Computed values

r2SCAN+rVV10 run on LiNbO₃ (space group C2/m), -0.5% strain applied along the [010] axis finished: volume per atom = 12 A^3/atom; vs measured: unstrained LiNbO3 (R3c): volume = 10.62 Å³/atom (300 K, diffraction)
SevenNet-l3i5 (machine-learned potential) run on YLuRu6C4 (space group P6/mmm), +1.5% biaxial strain in the (0001) plane finished: volume per atom = 13 A^3/atom